DFT results

| Compound | Symmetry | Method | Remark | Result | observed |
|---|---|---|---|---|---|
| Ag₂Cr₃TaS₈ | R3̄m | TASK | - | theoretical energy separation between the highest filled and lowest empty states 0.144 eV | - |
| Ca4YSe5 | I4/mmm | DFT (PBEsol) | without LO-TO splitting | highest optical phonon frequency at Γ 215 1/cm | - |
| Cd₂ZnTe₃ | Pm | HSE06 hybrid DFT | - | theoretical largest spacing between adjacent energy levels near the Fermi level 1.633 eV; theoretical energy separation between the highest filled and lowest empty states 1.633 eV | - |
| LiF | Fm3̄m | optB88-vdW | - | volume per atom 8.3 Å^3/atom | volume 8.17 Å³/atom (diffraction) |